Calculated properties

Calculations on In₅P₃Bi₂ [I4̄m2, no. 119] with r²SCAN (remark: without LO-TO splitting) yield a maximum zone-center phonon frequency (no LO-TO splitting) of 294 1/cm.
With WC, we obtain for wurtzite cadmium(II) telluride (under 0.5 GPa pressure) (remark: without LO-TO splitting) a maximum zone-center phonon frequency (no LO-TO splitting) of 159 1/cm. Experiment gives CdTe (F-43m) at ambient pressure a highest zone-centre phonon of 141 cm⁻¹ (Raman scattering).
With SevenNet-0 (machine-learned potential), we obtain for AlCo₂Ti [P4/mmm, no. 123] (uniaxially strained by -2.4% along [001], zero transverse strain) (remark: without LO-TO splitting) a maximum zone-center phonon frequency (no LO-TO splitting) of 350 1/cm.
Calculations on InAu2PbSn2 [R3m] with MACE-MPA-0 (machine-learned potential) (remark: without LO-TO splitting) yield a maximum zone-center phonon frequency (no LO-TO splitting) of 113 1/cm.